Simulation summary

- Sr2NiTeO6 (No. 87), substitutional Ca impurity at the Sr site, 1 in 10: DFT (r2SCAN) (remark: not the ground state) theoretical max. energy gap near EF 1.831 eV, theoretical HOMO-LUMO gap 1.831 eV; vs expt.: Sr2NiTeO6 (C2/m): optical gap = 3.97 eV (at room temperature, by diffuse reflectance, on a powder)
- beta-Li3Sb, neutral vacant Sb site, 64-atom cell: PBE+D3(BJ) theoretical max. energy gap near EF 0.747 eV, theoretical HOMO-LUMO gap 0.000 eV; vs expt.: undoped Li3Sb (β, Fm-3m): band gap = 1.25 eV
- Li2CuSb (No. 216): hybrid DFT (HSE06) theoretical max. energy gap near EF 1.024 eV, theoretical HOMO-LUMO gap 1.024 eV
- Y3ScO6 (No. 146), substitutional Bi impurity at the Y site (site 2 of 3), 1 in 9: mBJ theoretical max. energy gap near EF 4.489 eV, theoretical HOMO-LUMO gap 4.489 eV
- ordered Si0.5Ge0.5 (No. 164), under -1.2% of biaxial strain in the (0001) plane: DFT (r2SCAN) theoretical max. energy gap near EF 0.358 eV, theoretical HOMO-LUMO gap 0.358 eV; vs expt.: Si0.5Ge0.5 (alloy, amorphous): optical gap = 1.43 eV (film, hydrogenated a-Si,Ge:H, about 50 at.% Ge, magnetron sputtered, Tauc plot)
- spinel ZnAl2S4, neutral vacant Zn site, 28-atom cell: HSEsol (remark: doubtful: the moment doesn't fit the electron count, so bands are partly filled on this k-mesh) theoretical max. energy gap near EF 2.657 eV, theoretical HOMO-LUMO gap 0.000 eV, total spin magnetic moment of the cell 0.999 Bohr magnetons, maximum local spin moment 0.147 Bohr magnetons; vs expt.: undoped ZnAl2S4 (Fd-3m): band gap = 3.5 eV (single crystal, 300 K, optical absorption edge)
- A-type Y2O3 (No. 164), substitutional N impurity at the O site (6-fold site), 11.1% N: DFT (PBE) theoretical max. energy gap near EF 2.837 eV, theoretical HOMO-LUMO gap 0.000 eV; vs expt.: undoped Y2O3 (bixbyite, Ia-3): band gap = 5.5 eV
- Li2HfMoO6 (No. 146), substitutional W impurity at the Mo site, 1 in 4: DFT (LDA) theoretical max. energy gap near EF 2.480 eV, theoretical HOMO-LUMO gap 2.480 eV
- YSc4N5 (No. 87), neutral vacant N site (next to 4 Sc and 2 Y), 40-atom cell: mBJ theoretical max. energy gap near EF 0.765 eV, theoretical HOMO-LUMO gap 0.000 eV
- w-AlN, under +2.4% of biaxial strain in the (0001) plane: PBE+D3(BJ) theoretical max. energy gap near EF 3.697 eV, theoretical HOMO-LUMO gap 3.697 eV; vs expt.: unstrained AlN (wurtzite, P63mc): band gap = 6.0 eV (300 K)
- GeSi2N4 (No. 6): revPBE+D3(BJ) theoretical max. energy gap near EF 3.691 eV, theoretical HOMO-LUMO gap 3.691 eV
- ordered Mg0.5Zn0.5O (No. 156), neutral vacant O site (next to 1 Mg and 3 Zn), 36-atom cell: DFT (LDA) theoretical max. energy gap near EF 2.054 eV, theoretical HOMO-LUMO gap 2.054 eV; vs expt.: Mg0.5Zn0.5O (alloy): band gap = 4.5 eV (film)